Calculated properties

Task: estimate the PET-OMat-S+D3(BJ) (machine-learned potential) result for C5H3I2N (Fmm2) (+0.75% uniaxial strain along [100]).
Answer: average volume per atom 15.9 Å³/atom
Measurements on unstrained C5H3I2N (Fmm2) find a volume of 16.30 Å³/atom (148 K, diffraction).

Q: What does GGA-PBEsol give for Sc3FeGa3Ge2 (P-62m) (+2% biaxial strain in the (10-10) plane)?
A: The average volume per atom is 17.0 Å³/atom.

Task: estimate the r²SCAN result for CrPd9Au2 (I4/mmm) (I4/mmm order with 67% unlike pairs).
Answer: average volume per atom 15.2 Å³/atom

Q: What does GGA-PBEsol give for Cs3Rb3Bi2 (P3m1) (-0.8% biaxial strain in the (0001) plane)?
A: The average volume per atom is 52.0 Å³/atom.

Q: What does r²SCAN give for CuHg2GaSe3S (P1)?
A: The average volume per atom is 24.6 Å³/atom.

Task: estimate the r²SCAN+D3(BJ) result for Rn (P63/mmc) (remark: doubtful: two programs disagree under rVV10).
Answer: average volume per atom 66.2 Å³/atom

Q: What does GGA-PBEsol give for Mg2AlSi2 (Immm) (-0.8% uniaxial strain along [010])?
A: The average volume per atom is 17.8 Å³/atom.

Task: estimate the PET-OMat-S (machine-learned potential) result for Ca2Ti2As2OCl2 (I4/mmm).
Answer: average volume per atom 19.5 Å³/atom

Task: estimate the r²SCAN+D3(BJ) result for germanium(IV) fluoride (C2/c) (+1% biaxial strain in the (010) plane).
Answer: average volume per atom 14.1 Å³/atom
When unstrained GeF4 (I-43m) is measured, the volume is 16.50 Å³/atom (diffraction).

Q: What does PET-OMAD-S (machine-learned potential) give for Ti4CdSiC2 (P-6m2)?
A: The average volume per atom is 13.5 Å³/atom.

Task: estimate the rev-vdW-DF2 result for Hf3ZrSe3Te5 (P3m1) (at 2 GPa).
Answer: average volume per atom 26.4 Å³/atom

Task: estimate the GFN1-xTB (tight binding) result for Pb5Sn2Te7 (Immm) (Immm order with 43% unlike pairs).
Answer: average volume per atom 28.6 Å³/atom